Calculated properties

r2SCAN+U predicts that KZnCrF6 (P-31c) (at 300 K) has a lattice thermal conductivity of 2.1 W/(m K), an isotopically pure lattice thermal conductivity of 2.1 W/(m K), a lattice thermal conductivity in 100 nm grains of 1.9 W/(m K), a lattice thermal diffusivity of 0.93 mm²/s, an isochoric heat capacity of 2.30 MJ/(m³ K) and a heat capacity weighted anharmonic linewidth percent of frequency of 3.4.
r2SCAN+U predicts that BaCo2Si2O7 (C2/c) (at 600 K) has a lattice thermal conductivity (a) of 0.88 W/(m K), a lattice thermal conductivity (b) of 1.3 W/(m K) and a lattice thermal conductivity (c) of 1.3 W/(m K).
r2SCAN+U gives CoCrSbO6 (P4_2nm) (at 600 K) a lattice thermal conductivity (a) of 8.9 W/(m K), a lattice thermal conductivity (b) of 8.9 W/(m K) and a lattice thermal conductivity (c) of 10 W/(m K).
DFT (r2SCAN) gives CaO (P6_3/mmc) (at 300 K) a lattice thermal conductivity of 43 W/(m K), an isotopically pure lattice thermal conductivity of 44 W/(m K), a lattice thermal conductivity in 100 nm grains of 22 W/(m K), a lattice thermal diffusivity of 20 mm²/s, an isochoric heat capacity of 2.10 MJ/(m³ K) and a heat capacity weighted anharmonic linewidth percent of frequency of 1.1. Experiment gives CaO (Fm-3m) a thermal conductivity of 30 W/(m K) (300 K).